First-principles data

formula, space group, case, functional, result, experiment
LaSc, "P4/mmm, no. 123", +1% isotropic strain within the (001) plane, PBEsol, density of states within about 0.2 eV of the Fermi energy 1.095 states/eV per atom; average electron speed at the Fermi level 3.953 10⁵ m/s, -
Cs5NaSe3, "P-62m, no. 189", -, PBE, E_f -0.96 eV/atom, -
NbCu, "Pm-3m, no. 221", -, PBEsol, mean atomic volume 14.7 Å3/atom, -
CaAl2Si2O8, P-3c1, -, MACE-MPA-0 (machine-learned potential), E_f -3.17 eV/atom, "CaAl2Si2O8 (anorthite, P-1): formation enthalpy -4215.6 kJ/mol (298 K)"
L12 VRh3, -, -, PBEsol, length of lattice vector a 3.765 angstrom; volumetric mass density 11.19 g/cm^3; average distance from each atom to its closest neighbor 2.662 angstrom; distance from vanadium to the closest atom in its first coordination shell 2.662 angstrom; longest V bond length in the first coordination shell 2.662 angstrom, a = 3.784 Å (diffraction)
LiCu3In2, "P-3m1, no. 164", -, PET-MAD-S 1.6 (machine-learned potential), elastic constant C44 22.43 GPa, -
ScY2AlO6, "P-6m2, no. 187", -, MACE-MPA-0 (machine-learned potential), elastic constant C44 95.82 GPa; Poisson's ratio (Voigt–Reuss–Hill average) 0.309; polycrystalline longitudinal elastic wave velocity vl 7.323 km s⁻¹; S-wave velocity of the polycrystalline material 3.852 km s⁻¹; Debye temperature from elastic wave velocities 545.6 K, -
ordered Si0.5Ge0.5, "Imm2, no. 44", -, r²SCAN, E_f 0.02 eV/atom, -